How well do first-principles methods describe AgCNS (Pnnm)?

Volume: expt.: 20.16 Å³/atom (diffraction) | calculated: DFT (r2SCAN) 20.04 Å³/atom; MACE-MPA-0 (machine-learned potential) 21.74 Å³/atom; PET-OMat-S (machine-learned potential) 21.8 Å³/atom; DFT (LDA) 18.28 Å³/atom; hybrid DFT (HSE06) 21.72 Å³/atom; DFT-PBEsol 19.57 Å³/atom; r2SCAN+D3(BJ)+SOC 19.26 Å³/atom